Simulation summary

Hf4 S8 Te2 Zr1 (C2/m), at 1 GPa
functional: r2SCAN+D3(BJ)
unit-cell edge length a: 22.19 Å
b lattice parameter: 3.679 Å
length of lattice vector c: 9.000 Å
ρ: 6.146 g/cc
mean nearest-neighbour (NN) spacing: 2.555 Å
shortest bond length from Te to its first coordination sphere: 2.852 Å

inverse spinel Mg2TiO4 (Imma)
functional: GGA-PBEsol
unit-cell edge length a: 5.929 Å
b lattice parameter: 5.960 Å
length of lattice vector c: 8.472 Å
ρ: 3.560 g/cc
mean nearest-neighbour (NN) spacing: 1.968 Å
shortest bond length from Ti to its first coordination sphere: 1.924 Å
measured: Mg2TiO4 (Fd-3m): density = 3.53 g/cm³ (298 K)

HfSn4S8Se2 (C2/m), -3% biaxial strain in the (001) plane
functional: r2SCAN+D3(BJ)
unit-cell edge length a: 22.23 Å
b lattice parameter: 3.565 Å
length of lattice vector c: 9.012 Å
ρ: 5.139 g/cc
mean nearest-neighbour (NN) spacing: 2.554 Å
shortest bond length from Se to its first coordination sphere: 2.649 Å

Rb3SbBr6 (Fm-3m)
functional: r²SCAN
unit-cell edge length a: 11.98 Å
ρ: 3.314 g/cc
mean nearest-neighbour (NN) spacing: 3.120 Å
shortest bond length from Br to its first coordination sphere: 2.788 Å
first-shell Br bond distance (max.): 2.788 Å

C4H6N4O3S2 (P-1)
functional: HSE06+D3
unit-cell edge length a: 5.269 Å
b lattice parameter: 8.927 Å
length of lattice vector c: 9.362 Å
ρ: 1.808 g/cc
mean nearest-neighbour (NN) spacing: 1.219 Å
shortest bond length from H to its first coordination sphere: 1.020 Å
measured: a = 5.318, b = 9.065, c = 9.43 Å (single crystal, single-crystal X-ray diffraction, on the paper's own axes)

Zn3S2Se (P63mc), at 8 GPa
functional: GGA-PBEsol
unit-cell edge length a: 3.730 Å
length of lattice vector c: 18.47 Å
ρ: 5.063 g/cc
mean nearest-neighbour (NN) spacing: 2.272 Å
shortest bond length from S to its first coordination sphere: 2.247 Å
first-shell S bond distance (max.): 2.272 Å

Pd4Cu3Ge (I4/mmm)
functional: r²SCAN
unit-cell edge length a: 4.323 Å
length of lattice vector c: 11.58 Å
ρ: 10.57 g/cc
mean nearest-neighbour (NN) spacing: 2.592 Å

MgSc2SnO6 (magnesium scandium tin oxide) (R3)
functional: GGA-PBEsol
unit-cell edge length a: 5.296 Å
length of lattice vector c: 14.18 Å
ρ: 4.758 g/cc
mean nearest-neighbour (NN) spacing: 2.049 Å